## RbCa2O6At (space group No. 148)
GGA-PBEsol results
elastic modulus C33: 118.6 GPa
elastic modulus C44: 31.05 GPa
Hill-averaged Poisson ratio: 0.276
polycrystalline longitudinal sound velocity: 4.705 km s⁻¹
aggregate shear-wave velocity VS: 2.616 km s⁻¹
ΘD (elastic): 339.7 K

## YAgS2 (space group No. 113), cell parameters taken from YAgSe2
HSE06 results
calculated energy band gap: 2.23 eV

## NaAuBaTe2 (space group P2/c)
r²SCAN results
static dielectric constant ε0: 10.9

## BaSrAg4 (space group No. 71)
r²SCAN results
electronic density of states near the Fermi level (within about 0.2 eV): 0.361 states/eV per atom

## SrGe4O9 (space group C2), on the lattice of CaGe4O9
GGA-PBEsol results
lowest Γ-point phonon frequency excluding acoustic modes (imaginary reported as negative): 63.39 cm⁻¹
average ε∞: 3.567
direction-averaged n(0): 1.889

## Ti3Te2 (space group No. 139), cell parameters taken from Hf3Te2
rev-vdW-DF2 results
calculated energy band gap: 0.00 eV

## lithium hydrogen selenide (space group No. 40)
HSE06 results
lowest Γ-point phonon frequency excluding acoustic modes (imaginary reported as negative): 80.09 cm⁻¹

## In2Ga3As3Bi2 (space group No. 160)
GGA-PBEsol results
mean atomic volume: 28.4 Å3/atom

## vanadium disulfide (space group No. 194)
rVV10 results
lowest Γ-point phonon frequency excluding acoustic modes (imaginary reported as negative): 25.71 cm⁻¹

## RbSbTe2 (space group No. 160)
r²SCAN results
theoretical density: 5.074 g/cm3
mean NN distance: 3.249 angstrom
unit-cell parameter a: 4.500 angstrom
c: 25.88 angstrom
average Rb-site bond length (6 nearest neighbors): 3.680 angstrom

## chromium(II) sulfide (space group No. 194)
HSE06 results
remark: not the ground state
calculated energy band gap: 0.00 eV

## Y2Fe4Si3Ge (space group No. 38), biaxially strained by -2.4% in the (001) plane
WC results
electronic density of states near the Fermi level (within about 0.2 eV): 0.973 states/eV per atom

## BaLa2O4 (space group No. 63)
r²SCAN results
remark: without LO-TO splitting
highest-frequency Γ mode without LO–TO splitting: 516 cm⁻¹

## γ-silicon nitride (space group No. 227)
LAK results
mean atomic volume: 8.3 Å3/atom
lab value: Si3N4 (P63/m): volume = 10.39 Å³/atom (200 K, diffraction)

## Hf2GeN (space group No. 194)
r²SCAN results
electronic density of states near the Fermi level (within about 0.2 eV): 0.334 states/eV per atom

## Ca2Rh3Ni (space group R-3m)
LDA results
electronic density of states near the Fermi level (within about 0.2 eV): 0.930 states/eV per atom

## Hf3Cu2Ag (space group No. 35)
r2SCAN+rVV10+SOC results
remark: doubtful: it includes the strain energy of another functional's geometry
ΔEf: -0.12 eV atom⁻¹

## Sc3In2Al2N7 (space group R-3m)
vdW-DF-cx results
calculated energy band gap: 0.65 eV

## ZrPd2Ga (space group No. 194)
HSE06 results
calculated energy band gap: 0.00 eV

## TaNb2VC4 (space group No. 156)
r²SCAN results
mean atomic volume: 12.3 Å3/atom

## YMnIrGe2 (space group No. 22)
PET-OMat-S (machine-learned potential) results
ω_max(Γ) of the simulation cell: 282.4 cm⁻¹

## M'-type lutetium tantalate
PET-OMAD-S (machine-learned potential) results
mean atomic volume: 12.5 Å3/atom
lab value: volume = 11.92 Å³/atom (diffraction)

## TiRhCuGa (space group No. 216)
MACE-MPA-0 (machine-learned potential) results
lowest Γ-point phonon frequency excluding acoustic modes (imaginary reported as negative): 108.2 cm⁻¹

## TaTiNbAu (space group No. 99)
PET-OMat-S (machine-learned potential) results
incompressibility: 155 GPa